[PBE+D3(BJ)] SnO in No. 31, +1% [001] uniaxial strain: volume per atom = 18.6 Å3/atom [measured: unstrained SnO (P4/nmm): volume 17.48 Å³/atom (diffraction)]